Computed values

ZrSe5 (Cmcm), -0.8% uniaxial strain along [001]
functional: r2SCAN+D3(BJ)
computed band gap: 0.0 eV

tetragonal Ge1 Ir1 Mo1 Si1 (P4mm)
functional: vdW-DF2
computed band gap: 0.0 eV

orthorhombic Cl6 N1 S2 Sb1 (Immm)
functional: rVV10
computed band gap: 1.0 eV

orthorhombic B3 N2 P1 (Imm2), +3.6% biaxial strain in the (100) plane
functional: r2SCAN
computed band gap: 0.7 eV

tetrataenite (NiFe), +1.2% shear strain between [001] and [100]
functional: HISS
remark: doubtful: it relaxed to a cell whose proportions differ from the given one's by over 8%
computed band gap: 0.0 eV

trigonal Sc-Mn-Ir-Sn compound Sc$_{2}$MnIr$_{2}$Sn (P$\bar{3}$m1)
functional: r2SCAN
computed band gap: 0.0 eV

Cd3HgS2Te2 (P3m1), +2% uniaxial strain along [0001], other dimensions held
functional: r2SCAN
remark: doubtful: the gap is so narrow that the bands may be crossed or inverted
computed band gap: 0.0 eV

chalcopyrite MgSiP2 (I-42d), +2.25% shear strain between [100] and [001]
functional: DSH
computed band gap: 2.2 eV
experiment: unstrained MgSiP2 (chalcopyrite, I-42d): band gap = 2.34 eV (UV-vis-NIR transmittance)